[MACE-MPA-0+D3(BJ) (machine-learned potential)] Mo₂SSe₂Te (space group P3m1), +1.6% (0001) biaxial strain: lowest zone-center optical phonon frequency (negative if imaginary) = 15.31 cm^-1
[GW (G₀W₀@PBEsol)] NaCsGeF6 (space group F-43m), on the lattice of NaTlGeF6: calculated energy band gap = 10.51 eV
[rev-vdW-DF2] ordered PbTe₀.₅S₀.₅ (space group P4/mmm): second-order elastic constant C44 = 14.99 GPa, Hill-averaged Poisson ratio = 0.250, longitudinal sound velocity v_l (polycrystalline) = 3.252 km s⁻¹, transverse elastic wave velocity in the polycrystal = 1.877 km s⁻¹, θ_D from elastic constants = 194.9 K
[MEAM (force field)] L10 iron platinum (space group P4/mmm), -0.8% (001) biaxial strain (remark: without LO-TO splitting): highest phonon wavenumber at q = 0 (without LO–TO splitting) = 224 cm^-1
[DFT-PBE] ZrSi₃C₂Ge₂ (space group P3m1) (remark: doubtful: it includes the strain energy of another functional's geometry): formation enthalpy = 0.16 eV per atom
[DFT-PBEsol] OsSbSe (space group P2₁/c) (remark: doubtful): electron band mass = 0.61 m0
[AM05] Li2HgBi (space group F-43m), on the lattice of Li2AuBi: density of states within about 0.2 eV of the Fermi energy = 0.517 states/eV per atom, mean Fermi speed = 5.859 10⁵ m/s
[PET-OMat-S (machine-learned potential)] Pt₂CoRuSi₄ (space group Pm): bulk modulus B_0 = 187 GPa
[DFT-r2SCAN] niobium(IV) oxide (space group I4₁/amd), -1% (110) biaxial strain: average volume per atom = 11.7 Å³/atom [expt.: unstrained NbO2 (I41/a): volume 11.68 Å³/atom (diffraction)]
[DFT-PBE] Tl₁₂NFBr₈ (space group P4/m), +1.5% [001]/[100] shear strain: calculated energy band gap = 1.04 eV
[DFT-r2SCAN] InBr (space group Cmcm), at 1.5 GPa: m.p. = 568.6 K [expt.: InBr (Cmcm) at ambient pressure: melting point 558 K]
[AM05] LaMnSi₂ (space group Cmcm), -1% (100) biaxial strain: magnetic moment = 0.44 Bohr magnetons per atom [expt.: LaMnSi2 (Cmcm): net moment 0.45 μB/atom (extrapolated to infinite field, at 4.2 K, by magnetic measurements, on a polycrystal)]